DFT results

Q: What does DFT-r2SCAN give for orthorhombic AgCuIn2 (Pmm2, no. 25) (at a pressure of 8 GPa)?
A: The a-axis lattice constant is 3.079 Å, the unit cell dimension b is 4.300 Å, the unit cell dimension c is 5.312 Å, the crystal density is 9.469 g/cc, the mean nearest-neighbor separation is 2.774 Å and the minimum first-shell coordination distance d_min of In is 2.759 Å.

Task: estimate the DFT-PBEsol result for InGa4AsSb4 (R3m) (-1% biaxial strain in the (0001) plane).
Answer: a-axis lattice constant 4.276 Å, unit cell dimension c 53.36 Å, crystal density 5.635 g/cc, mean nearest-neighbor separation 2.616 Å, minimum first-shell coordination distance d_min of As 2.567 Å and maximum first-shell As–neighbour separation r_max 2.627 Å

Q: What does DFT-PBE give for trigonal Ga2AlN3 (P3m1, no. 156) (+1.5% (0001) biaxial strain)?
A: The a-axis lattice constant is 3.236 Å, the unit cell dimension c is 15.41 Å, the crystal density is 4.952 g/cc, the mean nearest-neighbor separation is 1.949 Å, the minimum first-shell coordination distance d_min of Ga is 1.972 Å and the maximum first-shell Ga–neighbour separation r_max is 1.989 Å.

Q: What does rev-vdW-DF2 give for rhombohedral CrFeCl3Br3 (R3, no. 146)?
A: The a-axis lattice constant is 6.207 Å, the unit cell dimension c is 17.65 Å, the crystal density is 3.840 g/cc and the mean nearest-neighbor separation is 2.401 Å.

Q: What does DFT-PBEsol give for tetragonal La2FeScO6 (P4/mmm, no. 123) (at a pressure of 5 GPa)?
A: The a-axis lattice constant is 3.905 Å, the unit cell dimension c is 7.684 Å, the crystal density is 6.727 g/cc, the mean nearest-neighbor separation is 2.063 Å, the minimum first-shell coordination distance d_min of Fe is 1.829 Å and the maximum first-shell Fe–neighbour separation r_max is 1.952 Å.

Task: estimate the DFT-PBEsol result for trigonal Ga2NAs (P3m1, no. 156) (at a pressure of 5 GPa).
Answer: a-axis lattice constant 3.510 Å, unit cell dimension c 5.951 Å, crystal density 5.972 g/cc, mean nearest-neighbor separation 2.065 Å and average As-site bond length (4 nearest neighbors) 2.340 Å

Q: What does DFT (LDA) give for orthorhombic CoNiGeSi (Pmn21, no. 31)?
A: The a-axis lattice constant is 3.200 Å, the unit cell dimension b is 5.209 Å, the unit cell dimension c is 5.744 Å, the crystal density is 7.573 g/cc and the mean nearest-neighbor separation is 2.263 Å.

When Bi (R-3m) is measured, a = 4.546, c = 11.86 Å (hex) and the density is 9.8 g/cm³ (A7, 293 K).
Task: estimate the DFT-PBE result for rhombohedral Bi (R-3m, no. 166).
Answer: a-axis lattice constant 4.585 Å, unit cell dimension c 12.14 Å, crystal density 9.421 g/cc and mean nearest-neighbor separation 3.108 Å

When BaMn2As2 (tetragonal ThCr2Si2-type, I4/mmm) is measured, a = 4.169, c = 13.473 Å (single crystal, 293 K, single-crystal x-ray diffraction).
Q: What does DFT-PBE give for BaMn2As2 (I4/mmm) (spins alternating (001) planes)?
A: The a-axis lattice constant is 3.897 Å, the unit cell dimension c is 13.47 Å, the crystal density is 6.442 g/cc and the mean nearest-neighbor separation is 2.606 Å.

When unstrained Si (diamond cubic, Fd-3m) is measured, the density is 2329 kg/m³ (298 K).
Q: What does DFT-PBEsol give for monoclinic Si (C2/m, no. 12) (+3.6% uniaxial strain parallel to [100])?
A: The a-axis lattice constant is 14.30 Å, the unit cell dimension b is 3.828 Å, the unit cell dimension c is 6.265 Å, the crystal density is 2.194 g/cc, the mean nearest-neighbor separation is 2.343 Å and the minimum first-shell coordination distance d_min of Si is 2.310 Å.

Task: estimate the DFT-PBE result for orthorhombic KYIn2Sb2 (Pmm2, no. 25) (at a pressure of 3 GPa).
Answer: a-axis lattice constant 3.323 Å, unit cell dimension b 4.870 Å, unit cell dimension c 10.19 Å, crystal density 6.053 g/cc, mean nearest-neighbor separation 3.060 Å and average distance from the In site to the atoms in its nearest-neighbour shell 2.954 Å

Q: What does DFT-PBE give for monoclinic CdHg5S6 (Pm, no. 6)?
A: The a-axis lattice constant is 7.321 Å, the unit cell dimension b is 4.232 Å, the unit cell dimension c is 10.36 Å, the crystal density is 6.766 g/cc, the mean nearest-neighbor separation is 2.586 Å and the lattice angle β of the conventional cell is 90.05 deg.